DFT results

ordered Ba₀.₅Sr₀.₅F₂ [P4/mmm], 1 + 1 superlattice; PET-MAD-S 1.6 (machine-learned potential); average κ_L at 300 K 5.257 W m⁻¹ K⁻¹; basal-plane (⊥ c) lattice thermal conductivity at T = 300 K 5.648 W m⁻¹ K⁻¹; lattice contribution to the c-axis thermal conductivity at 300 K 4.473 W m⁻¹ K⁻¹; average κ_L at 300 K (isotopically pure) 5.265 W m⁻¹ K⁻¹
As₄Se₃ (tetraarsenic triselenide) [R3̄m], at 6 GPa; DFT (LDA) (remark: without LO-TO splitting); highest optical phonon frequency at Γ 267 cm-1
MgBeZn2S4 [P3m1]; PBEsol+U; calculated E_g^dir 3.001 eV
ordered Mg₀.₅Hg₀.₅O [Pmmn]; DFT (r2SCAN) (remark: doubtful: two programs disagree under PBEsol); mean nearest-neighbor separation 2.105 Å; lattice constant b 4.174 Å; c-axis lattice parameter 7.406 Å; ⟨d⟩ from the Hg site to its 6 NNs 2.566 Å
intermetallic Ca₃InPd₄ [Im3̄m]; DFT-PBEsol; V/N 19.4 Å³ per atom
Sc2InAl2N5 [R3m]; DFT (r2SCAN); lattice parameter a 3.084 Å; c-axis lattice parameter 37.83 Å; crystal density 5.254 g/cm3; mean nearest-neighbor separation 2.160 Å
ordered Cs₀.₅K₁.₅AuSb [Pm]; DFT (r2SCAN) (remark: doubtful); static relative permittivity 12.2
ordered KCaI₀.₅Br₂.₅ [Amm2]; DSH; calculated band gap 6.22 eV
intermetallic ZrAlZn [I4mm]; DFT-PBEsol; V/N 17.0 Å³ per atom
LiAl₂S₃I [Cm]; DFT (r2SCAN); static relative permittivity 6.4
ordered Sc₂P₀.₅As₀.₅Bi [P2/m], +5.4% shear strain between [010] and [001]; SevenNet-0 (machine-learned potential); E(ε) − E(0) 4.070 meV per atom; σ_shear 0.993 GPa
NiAs-type magnesium telluride [P6₃/mmc], +4.5% shear strain between [1-100] and [11-20]; DFT (LDA); E(ε) − E(0) 3.720 meV per atom; σ_shear 1.061 GPa
intermetallic Zr₄PdPt [P4/mmm]; LDA (VWN)+SOC; calculated band gap 0.00 eV
CsNbCl₆ (caesium hexachloroniobate(V)) [R3̄]; hybrid DFT (HSE06); c-axis lattice parameter 9.098 Å; crystal density 2.789 g/cm3; mean nearest-neighbor separation 2.525 Å; shortest Nb nearest-neighbour distance 2.355 Å; distance from niobium to the furthest atom in its first coordination sphere 2.355 Å
zirconium gold germanide (ZrAuGe₂) [P4/mmm]; hybrid DFT (HSE06); V/N 17.8 Å³ per atom
NbZnPt2 [P4/mmm]; r²SCAN+rVV10; V/N 15.3 Å³ per atom
intermetallic Ta₃Nb₄ [I4/mmm], -2.4% biaxial strain in the (001) plane; DFT-PBEsol; V/N 17.2 Å³ per atom
ordered AgInSe₁.₅Te₀.₅ [C2]; SevenNet-l3i5 (machine-learned potential); V/N 30.4 Å³ per atom
TaV2MoS6 [R3], at 5 GPa; DFT-PBEsol; V/N 15.5 Å³ per atom
Hf2ZrCN2 [I4mm]; PET-OMat-S (machine-learned potential); incompressibility 241 GPa
Ni3PtN [Pm-3m]; optB88-vdW; softest optical mode frequency at q = 0 (negative if unstable) 122.5 cm-1
SnC₂N₂Se₂ [P1̄]; hybrid DFT (HSE06); calculated band gap 2.86 eV
ordered Cs₀.₅Rb₀.₅Li₂Sb [Pmm2]; SevenNet-l3i5+D3(BJ) (machine-learned potential) (remark: doubtful: it relaxed to a cell whose proportions differ from the given one's by over 8%); incompressibility 20 GPa
intermetallic Ca₃La₂ [R3̄m], at 2 GPa; hybrid DFT (HSE06); calculated band gap 0.00 eV
barium strontium sulfide (Ba₂SrS₃) [Immm]; DFT (LDA); calculated band gap 1.91 eV
TlBiSe₂ (thallium bismuth diselenide) [R3m]; AM05+U; calculated E_g^dir 0.334 eV
ordered Cd₀.₇₅Hg₀.₂₅Te [R3m], at 0.5 GPa; HSE12; calculated band gap 1.23 eV [experiment: Cd0.75Hg0.25Te (alloy, F-43m): optical gap = 1.03 eV (film, electrodeposited, annealed at 300 C, optical absorption)]
ordered Ge₀.₂₅Si₀.₇₅ [C2/m]; DFT-PBEsol (remark: without LO-TO splitting); highest optical phonon frequency at Γ 499 cm-1 [experiment: Ge0.25Si0.75 (diamond-type random alloy, Fd-3m): highest zone-centre phonon = 502 cm⁻¹ (film, 300 K, Raman scattering)]
LaH2I [P-3m1], +5.4% shear strain between [11-20] and [0001]; PET-MAD-S 1.6+D3(BJ) (machine-learned potential); E(ε) − E(0) 1.518 meV per atom; σ_shear 0.405 GPa
Mg₂Zn₃CdS₂Se₄ [P1], -4.5% biaxial strain in the (100) plane; PET-OMat-S (machine-learned potential) (remark: without LO-TO splitting); highest optical phonon frequency at Γ 369 cm-1
PtAu3 [P4/mmm]; SCAN+rVV10 (remark: doubtful: it includes the strain energy of another functional's geometry); ΔE_f 0.05 eV/atom
NS₂O [P1̄], at 6 GPa; HSE06+D3(BJ); V/N 14.4 Å³ per atom